formula	symmetry	measured	theory	remark	result
α-quartz germania	P3221	C44 = 37 GPa (single crystal, Brillouin scattering), longitudinal speed of sound = 4.1 km/s (α-quartz, polycrystal), transverse speed of sound = 2.55 km/s (α-quartz, polycrystal); GeO2 (amorphous, vitreous): Poisson's ratio = 0.19 (77 K); GeO2 (tetragonal, P42/mnm): Debye temperature = 870 K	DFT (PBEsol)	-	elastic constant C44 31.72 GPa; Poisson's ratio (Hill average) 0.231; longitudinal speed of sound in a polycrystal 4.115 km/s; transverse speed of sound in a polycrystal 2.435 km/s; elastic Debye temperature 336.3 K
Sr2CaBN3	P4/mmm	-	PET-OMat-S (machine-learned potential)	-	elastic constant C44 13.94 GPa; Poisson's ratio (Hill average) 0.318
HfZrIr4Zn2	I-4m2	-	MACE-MPA-0 (machine-learned potential)	-	elastic constant C44 103.0 GPa; highest zone-centre vibration of the computed cell 231.0 cm⁻¹; Poisson's ratio (Hill average) 0.363; longitudinal speed of sound in a polycrystal 4.344 km/s; transverse speed of sound in a polycrystal 2.017 km/s; elastic Debye temperature 270.0 K
BaAuGa2	R-3m	-	PET-OMat-S (machine-learned potential)	-	elastic constant C44 21.63 GPa; Poisson's ratio (Hill average) 0.346; longitudinal speed of sound in a polycrystal 3.065 km/s; transverse speed of sound in a polycrystal 1.487 km/s; elastic Debye temperature 167.6 K
La3CrAl3Ge2	P-62m	-	SevenNet-l3i5 (machine-learned potential)	-	elastic constant C44 45.83 GPa; Poisson's ratio (Hill average) 0.311; longitudinal speed of sound in a polycrystal 4.415 km/s; transverse speed of sound in a polycrystal 2.314 km/s; elastic Debye temperature 273.3 K
Pd2AuZn6	P-62m	-	PET-OMAD-S (machine-learned potential)	-	elastic constant C44 19.79 GPa; Poisson's ratio (Hill average) 0.400; longitudinal speed of sound in a polycrystal 3.863 km/s; transverse speed of sound in a polycrystal 1.578 km/s; elastic Debye temperature 218.4 K
AgZn2TlS4	I-42m	-	MACE-MPA-0 (machine-learned potential)	-	elastic constant C44 26.86 GPa; highest zone-centre vibration of the computed cell 282.4 cm⁻¹; Poisson's ratio (Hill average) 0.344; longitudinal speed of sound in a polycrystal 3.967 km/s; transverse speed of sound in a polycrystal 1.935 km/s; elastic Debye temperature 227.5 K
Ba4SbTe2Cl	I4/mmm	-	MACE-MPA-0 (machine-learned potential)	-	elastic constant C44 10.77 GPa; Poisson's ratio (Hill average) 0.238; longitudinal speed of sound in a polycrystal 3.173 km/s; transverse speed of sound in a polycrystal 1.861 km/s; elastic Debye temperature 175.2 K
Mg4AuZn3	R-3m	-	PET-MAD-S 1.6 (machine-learned potential)	-	elastic constant C44 23.19 GPa; Poisson's ratio (Hill average) 0.307; longitudinal speed of sound in a polycrystal 3.937 km/s; transverse speed of sound in a polycrystal 2.077 km/s; elastic Debye temperature 267.4 K
TlCuF3	I4/mcm	-	SevenNet-l3i5 (machine-learned potential)	-	elastic constant C44 18.92 GPa; Poisson's ratio (Hill average) 0.316; longitudinal speed of sound in a polycrystal 2.782 km/s; transverse speed of sound in a polycrystal 1.443 km/s; elastic Debye temperature 194.9 K
ScInGaCrO6	R3	-	DFT (PBEsol)	-	elastic constant C44 85.09 GPa; highest zone-centre vibration of the computed cell 643.4 cm⁻¹; largest spin moment on one atom 2.488 μB; energy of mixing from ScIn2CrO6 and ScGa2CrO6 in the R3 structure 2.014 meV/atom; Poisson's ratio (Hill average) 0.318; longitudinal speed of sound in a polycrystal 7.284 km/s
TaNb2Mo3	P4/mmm	-	SevenNet-0 (machine-learned potential)	-	elastic constant C44 33.19 GPa; Poisson's ratio (Hill average) 0.422; longitudinal speed of sound in a polycrystal 5.114 km/s; transverse speed of sound in a polycrystal 1.881 km/s; elastic Debye temperature 247.3 K
Co8NiAg	P3m1	-	PET-OMat-S (machine-learned potential)	-	elastic constant C44 55.32 GPa; Poisson's ratio (Hill average) 0.311
BaAgZn2	R3m	-	PET-OMAD-S (machine-learned potential)	-	elastic constant C44 7.73 GPa; Poisson's ratio (Hill average) 0.343; longitudinal speed of sound in a polycrystal 3.107 km/s; transverse speed of sound in a polycrystal 1.519 km/s; elastic Debye temperature 174.6 K
Ti2WC2	R3m	-	PET-OMat-S (machine-learned potential)	-	elastic constant C44 114.1 GPa; Poisson's ratio (Hill average) 0.261
LaBiO2Te	I4mm	-	MACE-MPA-0 (machine-learned potential)	-	elastic constant C44 8.44 GPa; Poisson's ratio (Hill average) 0.362; longitudinal speed of sound in a polycrystal 3.675 km/s; transverse speed of sound in a polycrystal 1.707 km/s; elastic Debye temperature 205.5 K
La4AsTe3	R-3m	-	PET-MAD-S 1.6 (machine-learned potential)	-	elastic constant C44 46.32 GPa; Poisson's ratio (Hill average) 0.281; longitudinal speed of sound in a polycrystal 3.886 km/s; transverse speed of sound in a polycrystal 2.144 km/s; elastic Debye temperature 222.3 K
InAlPSb	P3m1	-	DFT (PBEsol)	-	elastic constant C44 21.65 GPa; Poisson's ratio (Hill average) 0.302; Vickers hardness (empirical estimate) 3.935 GPa; longitudinal speed of sound in a polycrystal 4.514 km/s; transverse speed of sound in a polycrystal 2.402 km/s; elastic Debye temperature 266.1 K
V2CoPd	P4/mmm	-	SevenNet-l3i5 (machine-learned potential)	-	elastic constant C44 59.30 GPa; Poisson's ratio (Hill average) 0.383; longitudinal speed of sound in a polycrystal 5.494 km/s; transverse speed of sound in a polycrystal 2.393 km/s; elastic Debye temperature 343.2 K
ZrMnZn4	F-43m	-	DFT-LDA	-	elastic constant C44 79.65 GPa; largest spin moment on one atom 1.695 μB; magnetocrystalline anisotropy (positive for an easy axis) 0.000 meV/atom; magnetocrystalline anisotropy per volume (positive for an easy axis) 0.000 MJ/m³; orbital moment of the most magnetic element 0.025 μB; Poisson's ratio (Hill average) 0.267
LaIrAs2	R-3m	-	PET-OMat-S (machine-learned potential)	-	elastic constant C44 63.06 GPa; Poisson's ratio (Hill average) 0.310; longitudinal speed of sound in a polycrystal 4.348 km/s; transverse speed of sound in a polycrystal 2.280 km/s; elastic Debye temperature 275.9 K
Na2RaSnSe4	I-42m	-	PET-MAD-S 1.6 (machine-learned potential)	-	elastic constant C44 10.03 GPa; highest zone-centre vibration of the computed cell 225.2 cm⁻¹; Poisson's ratio (Hill average) 0.331; longitudinal speed of sound in a polycrystal 2.909 km/s; transverse speed of sound in a polycrystal 1.461 km/s; elastic Debye temperature 154.4 K
Hf2Ta2C3	R3m	-	PET-OMAD-S (machine-learned potential)	-	elastic constant C44 72.44 GPa; Poisson's ratio (Hill average) 0.295; longitudinal speed of sound in a polycrystal 5.020 km/s; transverse speed of sound in a polycrystal 2.705 km/s; elastic Debye temperature 382.8 K
Y2O3 (yttria)	R-3c	Y2O3 (Ia-3): Poisson's ratio = 0.295 (293 K), longitudinal speed of sound = 6.931 km/s (polycrystal, 99.7% dense, ultrasonic), transverse speed of sound = 3.67 km/s (polycrystal, 99.99% dense, ultrasonic pulse-echo); Y2O3 (cubic, Ia-3): Debye temperature = 465 K (single crystal)	MACE-MPA-0 (machine-learned potential)	-	elastic constant C44 62.37 GPa; Poisson's ratio (Hill average) 0.306; longitudinal speed of sound in a polycrystal 6.525 km/s; transverse speed of sound in a polycrystal 3.449 km/s; elastic Debye temperature 465.9 K
Ru4NiAl5	P4/mmm	-	MACE-MPA-0 (machine-learned potential)	-	elastic constant C44 109.4 GPa; Poisson's ratio (Hill average) 0.245; longitudinal speed of sound in a polycrystal 6.704 km/s; transverse speed of sound in a polycrystal 3.894 km/s; elastic Debye temperature 542.6 K
Sc3Hf3MnSe2	P-62m	-	MACE-MPA-0 (machine-learned potential)	doubtful: it relaxed to a cell whose proportions differ from the given one's by over 8%	elastic constant C44 58.97 GPa; highest zone-centre vibration of the computed cell 196.3 cm⁻¹; Poisson's ratio (Hill average) 0.306; longitudinal speed of sound in a polycrystal 4.139 km/s; transverse speed of sound in a polycrystal 2.189 km/s; elastic Debye temperature 270.6 K
Au3AgCu2	P4/mmm	-	EAM (force field)	-	elastic constant C44 57.10 GPa; Poisson's ratio (Hill average) 0.373; longitudinal speed of sound in a polycrystal 3.459 km/s; transverse speed of sound in a polycrystal 1.556 km/s; elastic Debye temperature 210.8 K
ZrW2Cr3N6	P312	-	MACE-MPA-0 (machine-learned potential)	-	elastic constant C44 117.4 GPa; highest zone-centre vibration of the computed cell 580.2 cm⁻¹; Poisson's ratio (Hill average) 0.317; longitudinal speed of sound in a polycrystal 6.883 km/s; transverse speed of sound in a polycrystal 3.561 km/s; elastic Debye temperature 557.4 K
Cu2Ag7	P-31m	-	EAM (force field)	-	elastic constant C44 31.36 GPa; Poisson's ratio (Hill average) 0.359; longitudinal speed of sound in a polycrystal 4.013 km/s; transverse speed of sound in a polycrystal 1.879 km/s; elastic Debye temperature 249.2 K
Ru2ZnO6	P42/mnm	-	MACE-MPA-0 (machine-learned potential)	-	elastic constant C44 64.34 GPa; Poisson's ratio (Hill average) 0.346
Ni2AuIn	I-4m2	-	MACE-MPA-0 (machine-learned potential)	-	elastic constant C44 50.50 GPa; Poisson's ratio (Hill average) 0.387
K3H2F	P-3m1	-	DFT (PBEsol)	-	elastic constant C44 14.56 GPa; Poisson's ratio (Hill average) 0.224; longitudinal speed of sound in a polycrystal 4.469 km/s; transverse speed of sound in a polycrystal 2.665 km/s; elastic Debye temperature 320.2 K